Computed values

| Crystal | Symmetry | Case | measured | Theory | V/N [A^3/atom] |
|---|---|---|---|---|---|
| Mg2 O5 Zn3 | No. 8 | - | - | r²SCAN+rVV10 | 11.7 |
| Al1 Mg2 Y3 | No. 123 | - | - | rev-vdW-DF2 | 26.0 |
| La2 Mn2 O3 Te2 | No. 139 | - | - | GGA-PBEsol | 19.0 |
| S2 Se2 Sn1 Ti1 | No. 164 | under 6 GPa | - | r²SCAN+D3(BJ) | 20.0 |
| Al3 In2 Rh1 Y3 | No. 189 | - | - | optPBE-vdW | 22.1 |
| Co2 Cu3 Ni1 Sn6 | No. 148 | under 16 GPa | - | r²SCAN | 15.8 |
| Al1 B1 N2 | No. 115 | -0.75% (110) biaxial strain | - | LDA | 7.8 |
| silver aluminum sulfide (AgAlS2) | No. 33 | under 6 GPa | AgAlS2 (P3m1) at ambient pressure: volume = 18.14 Å³/atom (diffraction) | r²SCAN+D4 | 19.5 |